Calculated properties

When ScIrAl2 (Fm-3m) is calculated with PBE, the density is 7.74 g/cm³, the energy above competing phases is 148 meV/atom, the cohesive energy is 5.28 eV/atom and the states at Fermi level is 0.39 per eV per atom.

When AcGaO3 (Cmcm) is calculated with a calculation of effective masses (r²SCAN on HSE06's structure, without spin-orbit coupling) (remark: or more), the hole mass in the heaviest direction is 50 mₑ.

We ran r²SCAN+rVV10 on rubidium fluoride (RbF2) (I4/mmm) and found that its magnetic moment is 0.00 μB per atom.

We ran DD-r²SCANH on T2-MgAl2C2 (P-3m1) and found that its theoretical band gap is 2.83 eV.

We ran r²SCAN+D4 on SbAsO4 (P2_1/m) and found that its static dielectric constant is 16.2.

We ran r²SCAN, averaged at 300 K on CaZn2O3 (R3m) and found that its mean hole mass is 3.252 mₑ.

We ran r²SCAN+rVV10 on high-pressure δ-V2O5 and found that its lowest optical vibration is 111 cm⁻¹ and its highest vibration at Γ, with the longitudinal shift is 1009 cm⁻¹.

When RbSbS2 (C2/c) (gap: own, wavelength: 589, thickness: 500) is calculated with r²SCAN with independent particles and r²SCAN's gap, the electronic permittivity by independent particles is 5.51.

When the Ti-Re-Mn compound TiReMn (P-3m1) is calculated with r2SCAN, the formation energy is -0.22 eV per atom.

When the Nb-Pd compound Nb8Pd (Fmmm) is calculated with PBEsol, the volume is 17.1 Å³ per atom.

We ran r2SCAN on Cu6P2Se (I4/mmm) and found that its theoretical band gap is 0.00 eV.

We ran r²SCAN+rVV10 on Ba2AsCl (P63/mmc) and found that its bulk modulus is 31 GPa.

When NbSCl (P-3m1) is calculated with r²SCAN+D4, the theoretical band gap is 0.48 eV.

We ran r²SCAN with independent particles and vdW-DF-cx's gap, where absorption reaches 1 per μm on Ga4Se3S (P3m1) and found that its photon energy at which absorption reaches 1 per μm is 1.64 eV.

When magnesium titanium nitride (MgTi2N3) (Immm) is calculated with r2SCAN, the formation energy is -1.70 eV per atom.

We ran r²SCAN, from the Fermi surface on ScAuSi (P63mc) and found that its mean plasma frequency is 1.21 eV.

When rubidium manganese selenide (RbMnSe2) (I-4m2) is calculated with r2SCAN, the largest atomic moment is 3.94 μB, the magnetisation is 0.41 T, the size of the spin polarisation at Fermi level is 100 % and the lead of parallel spins over the best other order is 34 meV per magnetic atom.

When barium zinc bromide (Ba2ZnBr6) (Fm-3m) is calculated with HSE06, the theoretical band gap is 4.29 eV.

We ran HSE06 on LaOBr (P4/nmm) and found that its theoretical band gap is 5.18 eV. Experiment gives it an optical gap of 5.35 eV (powder, diffuse reflectance edge).

When Al3BS6 (Cm) is calculated with r2SCAN, the volume is 22.9 Å³ per atom.

We ran r²SCAN+rVV10 on sodium gold sulfide (NaAu3S2) (Cccm) and found that its theoretical least direct gap is 2.57 eV.

When rock-salt NdSe is calculated with r²SCAN+rVV10, the density is 7.02 g/cm³, the energy above competing phases is -69 meV/atom and the states at Fermi level is 0.47 per eV per atom.

When Bi2TeCl (R-3m) (temperature: 300) is calculated with r2SCAN, the Seebeck coefficient without doping at 300 K on which both models of scattering agree is -64 μV/K.

When potassium silver iodide (KAgI2) (Cmc2_1) is calculated with PBEsol, the volume is 36.8 Å³ per atom.